* Sr2SnTiO6 (Pmm2): MACE-MPA-0 (machine-learned potential) V/N 13.1 Å³ per atom
* Hf<sub>5</sub>CN<sub>4</sub> (No. 166), +2% biaxial strain parallel to (0001): PET-OMAD-S (machine-learned potential) V/N 11.8 Å³ per atom
* GeSn2C3 (P3m1), at 6 GPa: rev-vdW-DF2 V/N 14.3 Å³ per atom
* ordered Ba<sub>0.5</sub>Ca<sub>0.5</sub>Al<sub>3.5</sub>Ga<sub>0.5</sub> (No. 3), -1% biaxial strain parallel to (010): SevenNet-l3i5 (machine-learned potential) V/N 22.4 Å³ per atom
* LaYLu<sub>2</sub>O<sub>6</sub> (No. 6), +1% axial strain in the [100] direction: GGA-PBE V/N 14.2 Å³ per atom
* ordered AlP<sub>0.375</sub>As<sub>0.625</sub> (No. 6), -2.4% axial strain in the [001] direction: GGA-PBEsol V/N 21.7 Å³ per atom
* rock salt ZrC, at 10 GPa: DFT-LDA V/N 12.0 Å³ per atom [lab value: ZrC (Fm-3m) at ambient pressure: volume = 12.98 Å³/atom (298 K, diffraction)]
* K2NiF4-type Sr<sub>2</sub>MoO<sub>4</sub>: GGA-PBEsol V/N 13.8 Å³ per atom
* ordered MoSe<sub>0.75</sub>Te<sub>1.25</sub> (No. 6): PBE+D3(BJ) V/N 22.8 Å³ per atom
* TiWTe<sub>8</sub> (No. 89): PET-MAD-S 1.6 (machine-learned potential) V/N 29.9 Å³ per atom
* CoCu (No. 187), -1.6% biaxial strain parallel to (11-20): MEAM (force field) V/N 11.4 Å³ per atom
* PtPd<sub>2</sub>NiSi<sub>4</sub> (No. 6), -2.4% biaxial strain parallel to (001): PW91 V/N 14.3 Å³ per atom
* ordered GaSbS<sub>1.5</sub>Te<sub>1.5</sub> (No. 8): PBE+D3(BJ) V/N 27.4 Å³ per atom
* FeCo<sub>2</sub>Sn<sub>3</sub> (No. 65): PET-OMat-S (machine-learned potential) V/N 17.6 Å³ per atom
* ZnInAlO4 (R3m): r²SCAN V/N 11.2 Å³ per atom
* Ti<sub>3</sub>CN<sub>2</sub> (No. 15): GGA-PBE V/N 9.8 Å³ per atom
* 2H-SiC (No. 186), 12 GPa, wurtzite starting geometry: revTPSS V/N 9.8 Å³ per atom [lab value: SiC (P63mc) at ambient pressure: volume = 10.34 Å³/atom (diffraction)]
* In<sub>3</sub>AlGa<sub>2</sub>P<sub>6</sub> (No. 157): GGA-PBEsol V/N 22.7 Å³ per atom
* SrSnS<sub>3</sub> (No. 160), at 1 GPa: PET-OMat-S (machine-learned potential) V/N 24.0 Å³ per atom
* C15 ZrV<sub>2</sub> (No. 227), -1% biaxial strain parallel to (110): SCAN V/N 16.2 Å³ per atom [lab value: unstrained ZrV2 (Fd-3m): volume = 17.23 Å³/atom (diffraction)]
* EuSnO<sub>2</sub>Cl<sub>2</sub> (No. 99): MACE-MPA-0 (machine-learned potential) V/N 18.1 Å³ per atom
* SiO<sub>2</sub> (No. 33), +0.8% axial strain in the [001] direction: MACE-MPA-0 (machine-learned potential) V/N 15.8 Å³ per atom [lab value: unstrained SiO2 (P3221): volume = 12.55 Å³/atom (diffraction)]
* K<sub>4</sub>PbO<sub>4</sub> (No. 2), at 1.5 GPa: r²SCAN V/N 20.1 Å³ per atom [lab value: K4PbO4 (P-1) at ambient pressure: volume = 20.79 Å³/atom (diffraction)]
* C11b TaNi<sub>2</sub>, at 3 GPa: EAM (force field) (remark: doubtful: it relaxed to a cell whose proportions differ from the given one's by over 8%) V/N 12.4 Å³ per atom [lab value: TaNi2 (I4/mmm) at ambient pressure: volume = 13.23 Å³/atom (diffraction)]